DFT results

[PET-MAD-S 1.6 (machine-learned potential)] SnGeN2 [#46]: volume = 13.8 Å³ per atom
[rev-vdW-DF2] VReS2Te2 [#187]: volume = 20.2 Å³ per atom
[SevenNet-l3i5 (machine-learned potential)] LuGaO3 [#194]: volume = 12.1 Å³ per atom
[PET-MAD-S 1.6 (machine-learned potential)] indium [#139], +3.6% biaxial strain parallel to (001): volume = 26.6 Å³ per atom; vs lab value: unstrained In (I4/mmm): volume = 26.02 Å³/atom (diffraction)
[PBE] WMoO6 [#99], -1% biaxial strain parallel to (001): volume = 14.4 Å³ per atom
[PBE+U] Cs4SrCo3F12 [#1]: volume = 18.8 Å³ per atom
[rigid-ion Morse (force field)] TiO2 [P63/mmc]: volume = 23.3 Å³ per atom; vs lab value: TiO2 (P42/mnm): volume = 10.40 Å³/atom (diffraction)
[PBEsol] SnGe2Te3 [#164], -2% biaxial strain parallel to (0001): volume = 26.7 Å³ per atom
[PET-OMat-S (machine-learned potential)] CuCo6Ni5 [P3m1]: volume = 10.9 Å³ per atom
[PET-OMAD-S (machine-learned potential)] CdBiS2Br [#12]: volume = 24.3 Å³ per atom; vs lab value: volume = 24.94 Å³/atom (293 K, diffraction)
[PBE] TiWSi4 [Amm2]: volume = 14.2 Å³ per atom
[SevenNet-0 (machine-learned potential)] TiNiSi4 [#166], under uniaxial strain of -1.5% in the [1-100] direction: volume = 15.0 Å³ per atom
[SevenNet-0 (machine-learned potential)] In2GaAlAs4 [#156]: volume = 26.6 Å³ per atom
[CHGNet 0.3.0 (machine-learned potential)] Ga2AlN3 [Immm]: volume = 9.4 Å³ per atom
[r2SCAN] AlBSb2 [#160], P = 3 GPa: volume = 22.9 Å³ per atom
[PET-OMat-S (machine-learned potential)] MnFePd6 [#123], -0.75% biaxial strain parallel to (001): volume = 14.8 Å³ per atom
[PBE] PtCoOSe [#160], -3.6% biaxial strain parallel to (10-10): volume = 13.9 Å³ per atom
[PBE] hexagonal BaTiS3 [P63/mmc], at 6 GPa: volume = 20.9 Å³ per atom; vs lab value: BaTiS3 (P63/mmc) at ambient pressure: volume = 22.92 Å³/atom (diffraction)
[PBE] Mg2TeS [#115]: volume = 28.4 Å³ per atom
[r²SCAN+rVV10] MgSO [R3m]: volume = 14.3 Å³ per atom
[PET-MAD-S 1.6 (machine-learned potential)] trigonal tellurium [#152]: volume = 36.5 Å³ per atom; vs lab value: volume = 34.00 Å³/atom (diffraction)
[PET-OMAD-S (machine-learned potential)] RuTiCN [#186]: volume = 10.0 Å³ per atom
[PBE] GaSn2 [#225]: volume = 28.2 Å³ per atom
[PBE] AgCuCl2 [#160], P = 1.5 GPa: volume = 22.3 Å³ per atom